| formula | space group | case | method | remark | highest Γ-point phonon frequency [cm-1] | lab value |
|---|---|---|---|---|---|---|
| CH2N4 | P1, #1 | - | LDA | without LO-TO splitting | 3175 | - |
| orthorhombic CuO2Sr | - | P = 2.5 GPa | HSE06 | without LO-TO splitting | 593 | CuO2Sr (Cmcm) at ambient pressure: highest zone-centre phonon = 580 cm⁻¹ (single crystal, polarized far-infrared reflectivity fit) |
| Ca2S3Sc | P-3m1, #164 | - | PBEsol | without LO-TO splitting | 318 | - |
| AgLaO2 | R-3m | - | optPBE-vdW | without LO-TO splitting | 549 | - |
| AlCuNiTi | P6_3mc, #186 | - | EAM (force field) | without LO-TO splitting | 298 | - |
| stannite-type Cu2GeSe4Zn | - | under biaxial strain of +2% in the (001) plane, other dimensions fixed | MACE-MPA-0 (machine-learned potential) | without LO-TO splitting | 230 | - |
| Cl6GeScTl | P312, #149 | - | PET-MAD-S 1.6 (machine-learned potential) | without LO-TO splitting | 292 | - |
| GaLi3 | Fm-3m, #225 | P = 3 GPa | AM05 | without LO-TO splitting | 446 | - |